Simulation summary

Sn4Pb2STe5 in P3m1
functional: DFT (r2SCAN)
formation energy: -0.36 eV/atom

CaAuZn2Ga in I4mm, lattice parameters set to SrAuZn2Ga values
functional: hybrid DFT (HSE06)
calculated band gap: 0.00 eV

hydrogen bromide phase III, under biaxial strain of +2.4% in the (001) plane
functional: r2SCAN+D3(BJ)
remark: doubtful
lattice constant a: 6.349 Å
lattice constant c: 5.312 Å
experiment: HBr (Cmc21): a = 6.12, b = 5.44, c = 5.614 Å (diffraction, on the paper's own axes)

Ca2BiI in Imma
functional: DFT (r2SCAN)
volume: 35.2 Å³/atom

Ta5CrMn6 in Immm
functional: MACE-MPA-0 (machine-learned potential)
shear modulus (Hill average): 107.6 GPa
Young's modulus (Hill average): 281.9 GPa
Poisson's ratio (Hill average): 0.310
longitudinal speed of sound in a polycrystal: 5.531 km/s
transverse speed of sound in a polycrystal: 2.902 km/s
elastic Debye temperature: 401.6 K

Mg2Sc2Pd3Pt9 in I4/mmm
functional: optB88-vdW
density of states within about 0.4 eV of the Fermi level: 0.794 states/eV per atom

calcium scandate (CaSc2O4) in Fd-3m
functional: DFT (PBEsol)
lowest optical phonon at the zone centre (negative if imaginary): 152.4 cm⁻¹
mean electronic relative permittivity: 4.114
long-wavelength refractive index (mean over directions): 2.028
birefringence (extraordinary less ordinary index): 0.000

AgCuSe6 in C2/m, under biaxial strain of +2% in the (100) plane
functional: r2SCAN+rVV10
density of states within about 0.2 eV of the Fermi level: 0.321 states/eV per atom
energy relative to the unstrained cell: 2.918 meV/atom
mean in-plane stress, positive in tension: 0.991 GPa

CoCu in P-3m1
functional: DFT (PBEsol)
lowest optical phonon at the zone centre (negative if imaginary): 72.63 cm⁻¹

Cu7Ru in Fm-3m
functional: DFT (PBEsol)
density: 9.635 g/cm³
mean distance to the nearest neighbour: 2.553 Å
lattice constant a: 7.220 Å
mean distance from the Ru site to its 12 nearest neighbours: 2.553 Å

Zn2Mg3S4Se in R3m
functional: mBJ
electron effective mass: 0.31 m_e

Mg3ZnGa2P2N8 in P1
functional: DFT (PBEsol)
formation energy: -0.80 eV/atom

Co2NiPd in P2_1/m
functional: BEEF-vdW
magnetic moment: 1.10 μB/atom

In3Al4As6Sb in Imm2
functional: HSEsol
calculated smallest direct gap: 1.014 eV

nevskite (bismuth monoselenide), +0.75% uniaxial deformation along [1-100]
functional: r2SCAN+D3(BJ)
energy relative to the unstrained cell: 0.139 meV/atom
uniaxial stress, positive in tension: 0.342 GPa

D019 WCo3 in P6_3/mmc, under biaxial strain of -1.2% in the (0001) plane
functional: PET-OMat-S (machine-learned potential)
volume: 11.3 Å³/atom
experiment: unstrained WCo3 (P63/mmc): volume = 11.69 Å³/atom (diffraction)

Al3PAs2 in I-4m2, lattice parameters set to Ga3PAs2 values
functional: hybrid DFT (HSE06)
calculated band gap: 2.13 eV

Cd3Se2S in Pm
functional: DFT (r2SCAN)
density: 5.263 g/cm³
mean distance to the nearest neighbour: 2.594 Å
lattice constant a: 7.416 Å
lattice constant b: 4.282 Å
lattice constant c: 10.76 Å
β of the conventional cell: 103.3 °

In4GaN5 in I4/m
functional: GFN1-xTB (tight binding)
lowest optical phonon at the zone centre (negative if imaginary): -130.9 cm⁻¹

magnesium orthosilicate (Mg2SiO4) in P-3m1
functional: hybrid DFT (HSE06)
calculated smallest direct gap: 6.633 eV
median energy of the optical transitions: 14.35 eV
experiment: Mg2SiO4 (forsterite, Pnma): band gap = 8.8 eV (298 K, approximate value)

cubic silver orthophosphate, under biaxial strain of +0.75% in the (001) plane
functional: MACE-MPA-0+D3(BJ) (machine-learned potential)
energy relative to the unstrained cell: 0.412 meV/atom
mean in-plane stress, positive in tension: 0.633 GPa

Y3Cu4As4 in Immm
functional: PET-OMat-S (machine-learned potential)
lowest optical phonon at the zone centre (negative if imaginary): 31.72 cm⁻¹

LaRuSnSi in P21/m
functional: DFT (LDA)
remark: doubtful: it includes the strain energy of another functional's geometry
formation energy: -0.79 eV/atom

Pd2Si in P-62m, -2% biaxial strain in the (11-20) plane
functional: DFT (PBEsol)
volume: 13.7 Å³/atom
experiment: unstrained Pd2Si (P-62m): volume = 13.94 Å³/atom (diffraction)

Pb4SrTe5 in R-3m, biaxially strained by +1.6% in the (0001) plane, cell otherwise fixed
functional: DFT (r2SCAN)
electron effective mass: 0.20 m_e

VS2H in R3m, on the lattice of NbS2H
functional: rVV10
elastic constant C33: 19.92 GPa
Poisson's ratio (Hill average): 0.192

wurtzite cadmium(II) oxide in P6_3mc, +2% uniaxial deformation along [11-20]
functional: DFT (r2SCAN)
remark: without LO-TO splitting
highest zone-center phonon: 426 cm-1
experiment: unstrained CdO (rocksalt, Fm-3m): highest zone-centre phonon = 262 cm⁻¹ (infrared measurements)

YFeB in P4/nmm
functional: PBEsol+SOC
calculated band gap: 0.00 eV

ZrTaFe2Ir2Ga2 in P-4m2
functional: rMS-RPBEl
density of states within about 0.2 eV of the Fermi level: 0.211 states/eV per atom
spin polarisation near the Fermi level: 90.58 %
largest spin moment on one atom: 0.696 μB

Pb2SnO4 in I4/mmm, at 3 GPa
functional: TASK
calculated band gap: 3.35 eV

Cd4ZnS3Te2 in Cm
functional: DFT (r2SCAN)
volume: 27.8 Å³/atom

Cr2Se2ClI in Pmm2
functional: r2SCAN+rVV10
remark: doubtful
electron effective mass: 0.58 m_e